We ran MACE-MPA-0 (machine-learned potential) on Cs$_{5}$RbAs$_{2}$ in P3m1 (remark: without LO-TO splitting) and found that its maximum zone-center phonon frequency (no LO-TO splitting) is 83 cm^-1. When pyrochlore indium germanate (+1.5% isotropic strain within the (111) plane) is calculated with r2SCAN meta-GGA, the conduction-band effective mass is 0.21 m_0. We ran rev-vdW-DF2 on ScGeSbS$_{4}$ in R3m and found that its calculated band gap is 0.25 eV. When Ru$_{2}$Si in P$\bar{6}$2m is calculated with DFT (PBEsol) (remark: doubtful: two programs disagree under PBEsol), the 589 nm extinction coefficient is 4.120 and the 193 nm extinction coefficient is 1.972. When Pd3SeS3Te2 in P3m1 is calculated with SCAN (remark: doubtful: it includes the strain energy of another functional's geometry), the E$_{form}$ is -0.29 eV per atom. Measurements on Sn (I41/amd) find a volume of 27.06 Å³/atom (298 K, diffraction). When hexagonal close-packed tin is calculated with GFN1-xTB (tight binding), the cell volume per atom is 20.0 Å³/atom. When GeSiO$_{3}$ in Pm$\bar{3}$m (lattice fixed to that of GeTiO$_{3}$) is calculated with HSE06 hybrid DFT, the calculated band gap is 2.48 eV. When AlNiW in Cmmm is calculated with r2SCAN meta-GGA, the electronic density of states near the Fermi level (within about 0.2 eV) is 0.586 states/eV per atom.